DFT results

r²SCAN predicts that MoSi₃C₄ [No. 8] has an enthalpy of formation of 0.07 eV atom⁻¹. GGA-PBEsol gives Ca₂CoO₃ [No. 71] (remark: doubtful) a spin polarisation near the Fermi level of -68.30 %. HSEsol gives ZrRh₈Sb₂(001) [No. 71] (18.2 Å film) a density of states within about 0.2 eV of the Fermi energy of 0.639 states/eV per atom. r²SCAN gives ordered Ga₀.₂Al₀.₈Sb [No. 119] an enthalpy of formation of -0.25 eV atom⁻¹. r²SCAN predicts that the (11-20) surface of Ta2NbCN2 [P3m1] (7.4 Å film) has a computed electronic band gap of 0.00 eV. r²SCAN predicts that the (010) surface of Ca2HfPbO6 [P21/c] (8.7 Å film) has a computed smallest direct gap of 1.997 eV. GGA-PBEsol predicts that Ti5In4Ga [P4/mmm] has a bulk modulus B0 of 113 GPa. GGA-PBEsol gives Mg₈LaAg₄ [No. 139] a density of states within about 0.4 eV of the Fermi energy of 0.517 states/eV per atom. PBEsol+DMFT gives Fe2RhNi9 [P4/mmm] a maximum PM-phase persistent d-shell moment of 2.542 μB and a largest instantaneous d-shell magnetic moment of 2.759 μB. mBEEF predicts that Pb₄O₂SBr₂ [No. 12] has a computed smallest direct gap of 2.222 eV. r²SCAN predicts that Pd₅InGe [No. 123] has a cell length a of 4.021 Å and a lattice constant c of 6.975 Å. r²SCAN gives LaPd₄Ge₂ [No. 136] a computed electronic band gap of 0.00 eV. HISS predicts that potassium silver trifluoride(100) [No. 62] (12.3 Å film) has a vacuum work function of 6.83 eV. r²SCAN gives Ti₄NbGe₃ [No. 140] a density of states within about 0.4 eV of the Fermi energy of 0.777 states/eV per atom. SevenNet-0 (machine-learned potential) predicts that W2Co3Cu3 [R32] has a GH of 36.77 GPa, an E_VRH of 103.7 GPa, a stiffness matrix element C11 of 226.8 GPa, a stiffness matrix element C12 of 160.8 GPa, a stiffness matrix element C13 of 169.8 GPa and a stiffness matrix element C33 of 290.3 GPa. Experimentally, CrPt3 (Pm-3m) has a volume of 14.52 Å³/atom (diffraction). GGA-PBEsol gives L12 CrPt₃ a volume per atom of 14.4 A^3/atom. LDA gives the (100) surface of AgTaO3 [P4/mbm] (8.3 Å film) (remark: doubtful: it includes the strain energy of another functional's geometry) a surface energy per unit area of 1.37 J m⁻². LDA predicts that NbRhAs₂ [No. 62] has a density of states within about 0.4 eV of the Fermi energy of 0.482 states/eV per atom. HSE gives the point defect Pt_Pd (site 3 of 4) in Pd₂BiO₄ [No. 2] (1 in 8) a density of states within about 0.4 eV of the Fermi energy of 0.037 states/eV per atom. HSE03 predicts that SrCuZnGe₂(100) [No. 129] (4.3 Å film) has a computed electronic band gap of 0.00 eV. r²SCAN predicts that the point defect Pdᵢ⁰ in Hf₂PdNi₃Al₂ [No. 156] (32-atom cell, from the pure elements) has a formation enthalpy of 0.26 eV. GGA-PBEsol predicts that BeZnSi₂P₄ [No. 40] has a volume per atom of 17.7 A^3/atom. GGA-PBEsol predicts that divanadium trioxide(112̄0) [No. 148] (7.2 Å film) has a net magnetic moment μ of 0.33 μ_B/atom. PBEsol+DMFT predicts that the point defect Ni_Si (site 1 of 2) in 4H-carborundum [No. 186] (25% Ni) has a maximum PM-phase persistent d-shell moment of 0.100 μB and a largest instantaneous d-shell magnetic moment of 1.166 μB.